crystal, space group, system, experimental value, method, remark, result
orthorhombic C2 N2 Se1, "Cmce, #64", pressure: 4 GPa, "C2 N2 Se1 (Pbca) at ambient pressure: volume = 18.94 Å³/atom (200 K, diffraction)", r2SCAN+rVV10, -, average volume per atom 16.5 Å3/atom
Cu4Ga2N, I41/amd, -, -, r2SCAN, -, "near-Fermi-level density of states (DOS, window half-width ≈ 0.4 eV) 0.358 states/eV per atom"
tetragonal In4 Ir1 Zr5, "P4/mmm, #123", -, -, PBEsol, -, average volume per atom 20.4 Å3/atom
tetragonal Cu1 Mo1 Nb2, "P4/mmm, #123", -, -, LAK, -, "near-Fermi-level density of states (DOS, window half-width ≈ 0.2 eV) 0.805 states/eV per atom; average vF 3.578 10⁵ m/s"
Zr2BN, Cmcm, -, -, PET-OMat-S (machine-learned potential), -, formation energy -1.28 eV/atom
rock-salt AlN, -, "uniaxially strained by -3% along [110], zero transverse strain", "AlN (F-43m): smallest direct gap = 5.93 eV (film, spectroscopic ellipsometry)", SCAN+rVV10, -, "computed direct gap Eg,dir 6.855 eV"
monoclinic Al1 Co3 Ni4, "P2/m, #10", -, -, PBEsol, -, formation energy -0.14 eV/atom
rhombohedral In2 Mg3 Pt2, "R-3m, #166", -, -, HSE06, -, K0 94 GPa
hexagonal S2 Tl1 Yb1, "P6_3/mmc, #194", -, -, r2SCAN, -, K0 53 GPa
orthorhombic B6 Mn5, "Cmmm, #65", FM, -, PBEsol+SOC, doubtful: the result may owe much to the strain of another method's geometry, maximum local spin moment 1.897 μ_B
orthorhombic Cu3 Ga2 Pt3, "Pmmm, #47", -, -, PBEsol, -, average volume per atom 13.4 Å3/atom
trigonal As1 B4 P2 Sb1, "P3m1, #156", -, -, r2SCAN, -, formation energy -0.05 eV/atom